Computed values

With DFT-HSE06, we obtain for hexagonal Ti2CuAg3 [#187] (ε_biax = +1.5% in the (11-20) plane) a calculated band gap of 0.0 eV.
With DFT-r2SCAN, we obtain for trigonal Cd5HgSe4Te2 [#156] a calculated band gap of 0.1 eV.
With LDA (VWN), we obtain for orthorhombic Na4Au2PBi [#38] a calculated band gap of 0.2 eV.
Calculations on monoclinic V2W [#12] with DFT-r2SCAN yield a calculated band gap of 0.0 eV.
With HSEsol, we obtain for trigonal Hf2Ti2As [#164] a calculated band gap of 0.0 eV.
Calculations on monoclinic Ag2Ga2S3Te [#5] (ε_biax = +1.5% in the (001) plane) with DFT-HSE06 yield a calculated band gap of 1.8 eV.
Calculations on tetragonal Hf3SnO8 [#121] with evGW0@PBEsol yield a calculated band gap of 5.6 eV.
With DFT-PBEsol, we obtain for tetragonal RuCu4Al5 [#123] a calculated band gap of 0.0 eV.
With DFT-HSE06, we obtain for monoclinic Cs4SiGeS6 [#8] (at p = 8 GPa) a calculated band gap of 3.7 eV.
Calculations on tetragonal Ga4AlN5 [#119] with PBEsol+D3(BJ) yield a calculated band gap of 2.2 eV. Measurements on Al0.2Ga0.8N (alloy, P63mc) find an optical gap of 3.88 eV (film, n-type, on sapphire, from transmission cut-off near 320 nm, nominal composition, optical transmission).
With DFT-HSE06, we obtain for orthorhombic Pt5GeSi3 [#38] a calculated band gap of 0.0 eV.
Calculations on rhombohedral KB2NbO6 [#148] with DFT-HSE06 yield a calculated band gap of 4.3 eV.
Calculations on cubic Co2MnSb [#225] (cell parameters taken from Co2MnGa) with DFT-HSE06 yield a calculated band gap of 0.0 eV.
With HISS+SOC, we obtain for orthorhombic BeCdO2 [#31] a calculated band gap of 3.7 eV.
With DFT-HSE06, we obtain for TaZnAl [P4/nmm] a calculated band gap of 0.0 eV.
With LDA+U+SOC, we obtain for tetragonal EuAg2Zn2 [#139] (cell parameters taken from CaAg2Zn2) a calculated band gap of 0.0 eV.
Calculations on triclinic Os2AlInO8 [#2] with HSEsol (remark: doubtful) yield a calculated band gap of 0.8 eV.
With DFT-HSE06, we obtain for wurtzite InN [P63mc] (-3% biaxial strain in the (10-10) plane) a calculated band gap of 0.7 eV. Experiment gives unstrained InN (P63mc) a band gap of 0.7 eV (photoluminescence).
With PBEsol+DMFT, we obtain for monoclinic SnMoS4 [#8] (ε_biax = +1.5% in the (100) plane) a calculated band gap of 0.0 eV.
With DFT-HSE06, we obtain for tetragonal Pt2CuGa [#139] a calculated band gap of 0.0 eV.
Calculations on cubic ZrTi3C4 [#221] with WC yield a calculated band gap of 0.0 eV.
With DD-r2SCANH, we obtain for BaGa2O4 [P21] a calculated band gap of 6.5 eV.
With DFT-PBEsol, we obtain for SrAu2Al3 [P6/mmm] a calculated band gap of 0.0 eV.
Calculations on monoclinic In4NP2As [#8] with DFT-HSE06 yield a calculated band gap of 0.0 eV.